DFT results

With DFT-HSE06, we obtain for MgPb2SSe2 (P3m1) a computed minimum direct band gap of 1.165 eV and a hole effective mass (harmonic mean over directions) of 0.227 m0.
With DFT-r2SCAN, we obtain for the (110) surface of Rb2AgRhCl6 (Fm-3m) (7.0 Å film) a computed minimum direct band gap of 1.171 eV.
Calculations on a sheet of Hf2TiSnS8 (C2/m) (1 layer) with HISS yield a computed minimum direct band gap of 2.018 eV and a hole effective mass (harmonic mean over directions) of 0.411 m0.
Calculations on the Zn₂PAt(110) surface (I4̄2d) (4.2 Å slab) with HSE12 yield a computed minimum direct band gap of 3.430 eV.
With r2SCAN+D3(BJ), we obtain for the BeZn₂Se₂Te(112̄0) surface (P3m1) (9.9 Å slab) a computed minimum direct band gap of 2.485 eV.
With HISS+SOC, we obtain for SrBeSbH (P3m1) a computed minimum direct band gap of 2.819 eV.
With DFT-HSE06, we obtain for the Ag₄TeO₅(001) surface (I4/m) (7.8 Å slab) a computed minimum direct band gap of 1.574 eV.
Calculations on a slab model of the (112̄0) surface of magnesium carbodiimide (around 8 angstroms thick, outermost magnesium swapped out for zinc) with DFT-HSE06 yield a computed minimum direct band gap of 4.530 eV.
Measurements on bulk CdSnO3 (Pnma) find a band gap of 3.0 eV (powder). Calculations on the cadmium metastannate(112̄0) surface (R3c) (5.5 Å slab) with HISS+SOC yield a computed minimum direct band gap of 3.233 eV.
With DFT-HSE06, we obtain for the (100) surface of MgZn2WN4 (I-42m) (4.7 Å film) a computed minimum direct band gap of 1.099 eV.
Calculations on a two-dimensional crystal of Cu₂HfSe₃ (P2₁/m) (2 ML) with HSE06+D3(BJ) yield a computed minimum direct band gap of 1.185 eV and a hole effective mass (harmonic mean over directions) of 0.498 m0.
Calculations on a two-dimensional crystal of InGa₂TeSe₂ (Cm) (thickness 1 layer) with HSE12s yield a computed minimum direct band gap of 2.059 eV and a hole effective mass (harmonic mean over directions) of 0.246 m0.
With DFT-r2SCAN, we obtain for Rb₂PdH₂ (I4/mmm) a computed minimum direct band gap of 1.531 eV.
Calculations on the LaScNiS₃(010) surface (P2₁/m) (3.7 Å slab) with DFT-HSE06 yield a computed minimum direct band gap of 1.732 eV.
Calculations on the (010) surface of BaV2O6 (C2/m) (3.7 Å film) with DFT-HSE06 yield a computed minimum direct band gap of 4.312 eV.
Calculations on a (10-11) film of Rb2HfCl6 (about 12 Å thick ({111} on the underlying cubic axes), with K for the outermost Rb) with HSE12 (remark: doubtful: the cells may differ in a second way, such as a distortion that only some of them made, so their differences needn't come from the stated change) yield a computed minimum direct band gap of 6.127 eV.
In experiments on bulk BaBi2O6 (P-31m), the optical gap is 2.6 eV (diffuse reflectance). With N12-SX, we obtain for the BaBi₂O₆(112̄0) surface (P3̄1m) (5.6 Å slab) a computed minimum direct band gap of 2.967 eV.
Calculations on Bi₄Sb₂S₂Te₇ (P1) with HSE06+D3(BJ) yield a computed minimum direct band gap of 0.572 eV.
Calculations on melilite-type Be₂Y₂SiO₇ with DFT-HSE06 yield a computed minimum direct band gap of 7.040 eV.
Calculations on the MgCdZn₂Se₄(010) surface (Cm) (10.3 Å slab) with DFT-HSE06 yield a computed minimum direct band gap of 2.755 eV.
With HSE06+D3(BJ), we obtain for a two-dimensional crystal of USb₂O₆ (C2/m) (thickness 1 layer) a computed minimum direct band gap of 3.790 eV.
Calculations on RbTlI₂ (R3m) with HISS yield a computed minimum direct band gap of 3.913 eV.
Calculations on a slab model of the (010) surface of In₅P₄Sb (roughly 11 Å in thickness, a {110} face of the cubic parent, outermost phosphorus substituted with arsenic) with DFT-HSE06 yield a computed minimum direct band gap of 1.127 eV.
Calculations on the PbCd₂SeTe₂(010) surface (Cm) (9.0 Å slab) with DFT-r2SCAN yield a computed minimum direct band gap of 1.786 eV.
Calculations on the Pb₄SnSSe₄(110) surface (I4/m) (13.5 Å slab) with MS-B86bl yield a computed minimum direct band gap of 0.983 eV.
Calculations on the Mg₂CuInS₄(100) surface (I4̄2m) (8.4 Å slab) with HSEsol yield a computed minimum direct band gap of 2.407 eV.
Calculations on Hg2Zn3Se5 (Imm2) with HISS yield a computed minimum direct band gap of 1.487 eV.
In experiments on bulk Ca2Sn (Pnma), the band gap is 0.9 eV (298 K). Calculations on the antifluorite dicalcium stannide(111) surface (8.6 Å slab) with DFT-HSE06 yield a computed minimum direct band gap of 1.401 eV.
With HSE12+SOC, we obtain for the (100) surface plane of barite (barium sulphate) (8.8 Å slab) a computed minimum direct band gap of 6.693 eV.
Measurements on CdI2 (P63mc) find a smallest direct gap of 3.8 eV (at an unstated temperature, by optical reflectivity, on a single crystal). Calculations on CdI2 (P-3m1) with rev-vdW-DF2 yield a computed minimum direct band gap of 2.332 eV.
Experiment gives Al0.8In0.2N (alloy, P63mc) a band gap of 4.24 eV (film, along c, 300 K, spectroscopic ellipsometry). With r2SCAN+SOC, we obtain for the (100) surface of InAl4N5 (I-4) (3.5 Å film) a computed minimum direct band gap of 0.749 eV.
Experimentally, bulk BaO (NaCl type, Fm-3m) has a smallest direct gap of 3.98 eV (single crystal, 2 K, direct gap at X point). With DFT-HSE06, we obtain for the NiAs-type baria(101̄0) surface (P6₃/mmc) (9.7 Å slab) a computed minimum direct band gap of 1.729 eV.